First-principles data

r2SCAN run on Tl4Ag2Se3 (C2/m) finished: formation energy per atom = -0.34 eV atom⁻¹
r²SCAN+rVV10 run on vanadium oxyhydroxide (Pca2_1) finished: formation energy per atom = -2.11 eV atom⁻¹
r²SCAN+U run on Co3F7 (P-1) finished: formation energy per atom = -2.21 eV atom⁻¹
HSE06 run on KLiSO4 (R3) finished: formation energy per atom = -1.96 eV atom⁻¹
r2SCAN run on GaPtFe6 (Fm-3m) finished: formation energy per atom = -0.11 eV atom⁻¹
vdW-DF-cx run on calcium iodide (P-3m1) finished: formation energy per atom = -1.66 eV atom⁻¹; vs experiment: formation enthalpy = -533.5 kJ/mol (single crystal, 298 K)
PBE run on vacancy-ordered double perovskite rubidium hexachlorostannate finished: formation energy per atom = -1.53 eV atom⁻¹; vs experiment: formation enthalpy = -1529 kJ/mol, or -1.761 eV/atom (powder, 298 K, solution calorimetry)
r²SCAN+rVV10 run on MnAgTlTe2 (I-4m2) finished: formation energy per atom = -0.37 eV atom⁻¹
r2SCAN run on Hf3Co8Ni12B6 (Fm-3m) finished: formation energy per atom = -0.35 eV atom⁻¹
r²SCANh run on zinc thioaluminate (R-3m) finished: formation energy per atom = -1.13 eV atom⁻¹
r²SCAN+rVV10 run on AlLaN2 (P4/nmm) finished: formation energy per atom = -1.56 eV atom⁻¹
r²SCAN+D4 run on IrBiSe3 (Pnma) finished: formation energy per atom = -0.40 eV atom⁻¹
r²SCAN+U run on TlF (Fm-3m), no spin finished: formation energy per atom = -1.83 eV atom⁻¹; vs experiment: TlF (NaCl type, Fm-3m): formation enthalpy = -326 kJ/mol
r2SCAN run on UWC2 (Pnma) finished: formation energy per atom = -0.38 eV atom⁻¹
PBE run on barium orthosilicate (P2_1/m) finished: formation energy per atom = -2.93 eV atom⁻¹; vs experiment: Ba2SiO4 (Pnma): formation enthalpy = -2284.9 kJ/mol (298 K)
r²SCAN+rVV10 run on K2Au2P2Se6 (C2/m) finished: formation energy per atom = -0.55 eV atom⁻¹
r2SCAN run on CsLiSO3·2H2O (Cm) finished: formation energy per atom = -1.48 eV atom⁻¹
PBE run on schreibersite (triiron phosphide) finished: formation energy per atom = -0.36 eV atom⁻¹; vs experiment: formation enthalpy = -164 kJ/mol (tetragonal, 298 K)
r²SCAN+rVV10 run on Th2UPdPt6 (I4/mmm) finished: formation energy per atom = -1.10 eV atom⁻¹
r²SCAN+U run on Cs3CoO5 (C2/m) finished: formation energy per atom = -1.21 eV atom⁻¹
r2SCAN run on cristobalite-type BPO4 (I-4) finished: formation energy per atom = -2.47 eV atom⁻¹
PBE run on HfPdSb (Pnma) finished: formation energy per atom = -0.57 eV atom⁻¹
PBE run on PbPdYLi (F-43m) finished: formation energy per atom = -0.65 eV atom⁻¹
r2SCAN run on MgNaBO3 (C2/c) finished: formation energy per atom = -2.62 eV atom⁻¹
r2SCAN run on V2CN (P6_3/mmc) finished: formation energy per atom = -0.91 eV atom⁻¹
r2SCAN run on V2Cr3TlS8 (Cm) finished: formation energy per atom = -1.08 eV atom⁻¹
r²SCAN+U run on TiO2-II (Pbcn), no spin finished: formation energy per atom = -3.30 eV atom⁻¹; vs experiment: TiO2 (phase not stated): formation enthalpy = -945.4 kJ/mol, or -3.266 eV/atom
r²SCAN+rVV10 run on neodymium tantalate (Pnma) finished: formation energy per atom = -3.51 eV atom⁻¹
r²SCAN+rVV10 run on Pd4O3Cl2 (I-4m2) finished: formation energy per atom = -0.58 eV atom⁻¹
HSE06 run on Au3NaTe2 (P-3m1) finished: formation energy per atom = -0.31 eV atom⁻¹
PBE run on CoFe3 (P4/mmm) finished: formation energy per atom = -0.05 eV atom⁻¹
PBE run on AlNaSiS4 (I-4) finished: formation energy per atom = -0.98 eV atom⁻¹